Simulation summary

Cd2AuScTe4 (R3m)
functional: DFT-r2SCAN
magnetic moment per atom: 0.00 μ_B/atom

NaBe2(BO3)F2 (C2)
functional: r2SCAN+rVV10
cell volume per atom: 10.1 Å3/atom
measured: volume = 10.66 Å³/atom (diffraction)

FeCo5Ge4 (Cm)
functional: DFT-PBE
enthalpy of formation: -0.15 eV atom⁻¹

Ni2S5 (P21)
functional: DFT-PBE
cell volume per atom: 26.2 Å3/atom

Fe(TeO3)F (P21/c)
functional: r2SCAN+rVV10
cell volume per atom: 13.1 Å3/atom
measured: volume = 13.11 Å³/atom (293 K, diffraction)

RbKAuAs (Pbcm)
functional: r2SCAN+rVV10
enthalpy of formation: -0.59 eV atom⁻¹

Ba2CeF8 (I4/mmm)
functional: DFT-r2SCAN
bulk elastic modulus: 47 GPa

CsAgCl2 (Cmcm)
functional: DFT-r2SCAN
density: 4.30 g/cm^3
E_compound − E_competing phases: -4 meV/atom
cohesive energy Ec: 2.99 eV atom⁻¹

SbOF (P213)
functional: DFT-PBE
enthalpy of formation: -1.66 eV atom⁻¹

KInSe2 (I4/mcm)
functional: DFT-HSE06
computed smallest direct band-gap energy Eg,dir: 2.73 eV
measured: KInSe2 (C2/c): band gap = 2.71 eV (film, UV/visible spectroscopy)

TiI2F2 (I4/mmm)
functional: r2SCAN+D4
magnetic moment per atom: 0.00 μ_B/atom

Li11MoTc9O40 (Amm2)
functional: DFT-r2SCAN
net Bader charge of oxygen: -0.91 e

IrSi3As3 (Cm)
functional: DFT-r2SCAN
enthalpy of formation: -0.35 eV atom⁻¹

SrCoGe2O6 (R3)
functional: r2SCAN+U
remark: the magnetic order is undecided
magnetic moment per atom: 0.30 μ_B/atom

Na4LiF5 (R-3m)
functional: DD-r2SCANH
computed Eg: 13.32 eV

B7Se3 (C2/m)
functional: r2SCAN+rVV10
cell volume per atom: 13.5 Å3/atom

K2LiAlF6 (P-3m1)
functional: DFT-r2SCAN
density: 3.08 g/cm^3
E_compound − E_competing phases: -32 meV/atom
cohesive energy Ec: 4.71 eV atom⁻¹
measured: K2LiAlF6 (high-temperature form, P3m1): density = 2.996 g/cm³ (single crystal, directly measured density)

VGeSi (P3212)
functional: DFT-r2SCAN
magnetic moment per atom: 0.10 μ_B/atom

SrCuSb (P63/mmc)
functional: DFT-r2SCAN
density: 5.79 g/cm^3
E_compound − E_competing phases: -55 meV/atom
cohesive energy Ec: 3.58 eV atom⁻¹

Ti2PTe2 (R-3m)
functional: r2SCAN+rVV10
magnetic moment per atom: 0.00 μ_B/atom

KPt4BAs2 (P4/mmm)
functional: DFT-r2SCAN
enthalpy of formation: -0.37 eV atom⁻¹

Ta4NiSe (P4/nmm)
functional: r2SCAN+rVV10
cell volume per atom: 17.2 Å3/atom

RbLi4F5 (Cmcm)
functional: r2SCAN0
magnetic moment per atom: 0.00 μ_B/atom

elpasolite Rb2NaYF6 (Fm-3m)
functional: DFT-r2SCAN
cell volume per atom: 17.1 Å3/atom
measured: volume = 17.59 Å³/atom (diffraction)